First-principles data

Calculations on Tl2Pb2ZrO5 (C2/m) with r2SCANh yield an ion-clamped dielectric constant of 6.75, a minimum optical phonon frequency at q = 0 of -85 cm-1 and a highest zone-centre vibrational frequency including the LO shift of 606 cm-1.
With r2SCAN+rVV10, we obtain for LiGa6Si(12-32) (R-3m) (remark: may be polar) a surface energy γ of 1.05 J m-2.
With G₀W₀@r2SCAN, with spin-orbit coupling where it matters, at 300 K, we obtain for NaNbS2 (P6_3/mmc) a conduction-band density of states mass from G₀W₀ of 2.15 m0.
With DFT (r2SCAN), we obtain for TiSn3O8(010) (Pc) a surface energy γ of 1.10 J m-2.
With Boltzmann equation in r2SCAN+U, we obtain for Mg3VO4 (R-3m) (remark: without scattering by spins) a r2SCAN+U Boltzmann-transport phonon thermal conductivity anisotropy factor (highest/lowest direction) at T = 300 K of 1.53, a r2SCAN+U BTE phonon thermal conductivity κph in the direction of poorest heat conduction at 300 K of 21.30 W/m·K and a r2SCAN+U direction-averaged lattice thermal conductivity κL at 300 K of 28.8 W/m·K.
With DFT (r2SCAN), we obtain for NaSbSe2 (C2/c) a shear modulus of elasticity of 14 GPa and a Young's modulus of elasticity of 36 GPa.
With hybrid DFT (HSE06), we obtain for CaNiCo2O6 (P6_3/m) a calculated electronic band gap of 2.88 eV.
With DFT (r2SCAN), we obtain for Nb3V3Si2 (R32) a formation enthalpy of -0.41 eV atom⁻¹.
With DFT (r2SCAN), we obtain for CaGa2N2 (P-6m2) a calculated electronic band gap of 1.55 eV.
Calculations on CaO2 (Cmce) with DFT (r2SCAN) yield a shear modulus of elasticity of 47 GPa and a Young's modulus of elasticity of 122 GPa.
With HSEsol, we obtain for NaMgScTeSe2 (R3m) a calculated electronic band gap of 1.65 eV.
With HSEsol, of the electrons alone, at long wavelengths, we obtain for Cd2ZnAlSi2As5Se (P1) an optical anisotropy Δn of 0.076 and a refractive index of 3.015.
Calculations on Li3P (Fm-3m) (temperature: 1000) with PET-MAD corrected by r2SCAN+rVV10, by classical dynamics yield an average coefficient of linear thermal expansion between 300 K and 1000 K from MD simulations using a DFT-corrected machine-learning potential of 55.7 ppm/K.
With Boltzmann equation in r2SCAN, we obtain for MgTiF6 (R-3) (temperature: 300) an isotropic average of the lattice thermal conductivity at 300 K at the r2SCAN level of 4.2 W/m·K, a smallest eigenvalue of the κL tensor at 300 K (r2SCAN-BTE) of 3.78 W/m·K, a ratio of maximum to minimum directional lattice thermal conductivity at 300 K from the Boltzmann transport equation with the r2SCAN functional of 1.30, a mean relative phonon linewidth at 300 K (BTE, r2SCAN) of 3.09 % and an off-diagonal share of the lattice thermal conductivity at 300 K from r2SCAN Boltzmann transport of 10.76 %.
With DFT (r2SCAN), we obtain for K3Pb5ThF17(001) (P1) a surface energy γ of 0.38 J m-2.
Calculations on Te8S (C2) (temperature: 300) with r2SCAN+rVV10 yield a r2SCAN Boltzmann-transport lattice thermal conductivity κl along the best-conducting direction at 300 K of 1.55 W/m·K, a κL (avg., isotopically pure, 300 K, r2SCAN-BTE) of 1.16 W/m·K, a τ_4ph⁻¹/τ_tot⁻¹ for heat-carrying modes (r2SCAN-BTE, T = 300 K) of 6.6 %, a MFP below which phonons contribute 50% of κ_lat at 300 K (r²SCAN, BTE) of 20.5 nm, a r2SCAN-BTE κl ∥ a at 300 K of 1.08 W/m·K and a κ_lat,b (300 K, BTE, r2SCAN) of 0.84 W/m·K.
Calculations on GdScO3 (Pnma) with DFT (r2SCAN) yield a shear modulus of elasticity of 88 GPa and a Young's modulus of elasticity of 228 GPa.
Calculations on TeSeO4 (P42/n) with r2SCAN+D4 yield a mass density of 4.90 g/cm³. Measurements on TeSeO4 (Cc) find a density of 4.927 g/cm³ (X-ray diffraction).
With DFT (r2SCAN), we obtain for La12Ni5Bi (Immm) a cell volume per atom of 29.4 Å³/atom.
With DFT (r2SCAN), we obtain for cubic ZrV2O7 (Pa-3) a mass density of 2.86 g/cm³, a decomposition energy (negative if stable) of -43 meV per atom and a cohesive energy Ec of 6.37 eV atom⁻¹. Measurements on it find a density of 3.0223 g/cm³ (cubic, ceramic, 300 K, XRD Rietveld refinement).
Calculations on Cs4Mg7In2Sn2Sb12 (P23) (temperature: 300) with Boltzmann equation in PET-MAD, on a structure that the potential relaxed and DFT didn't yield a coherence fraction κC/κL at 300 K (MLIP, BTE) of 60.17 %, a τ_4ph⁻¹/τ_tot⁻¹ for heat-carrying phonons at T = 300 K (machine-learned potential, Boltzmann equation) of 19.4 %, a phonon mean-free-path at a normalised accumulated thermal conductivity of 0.5 at 300 K (Peierls–Boltzmann equation, ML interatomic potential) of 2.1 nm, an aa component of the lattice thermal conductivity tensor at 300 K (phonon Boltzmann equation, ML interatomic potential) of 0.20 W/m·K, a phononic thermal conductivity κph parallel to the crystallographic b axis at 300 K from the BTE with a machine learning potential (MLP) of 0.20 W/m·K and a c-axis phonon thermal conductivity κph at T = 300 K (Boltzmann transport equation, MLFF) of 0.20 W/m·K.
With DFT (r2SCAN), we obtain for NiCuAl3 (Cmcm) a formation enthalpy of -0.44 eV atom⁻¹.
Calculations on chalcopyrite AgInSe2 (I-42d) with DD-RSH-CAM with spin-orbit coupling yield a calculated electronic band gap of 1.23 eV. Measurements on it find a band gap of 1.2 eV.
Calculations on GeSe (Cmcm) with rev-vdW-DF2 yield a cell volume per atom of 23.0 Å³/atom. Experimentally, GeSe (Pnma) has a volume of 22.91 Å³/atom (diffraction).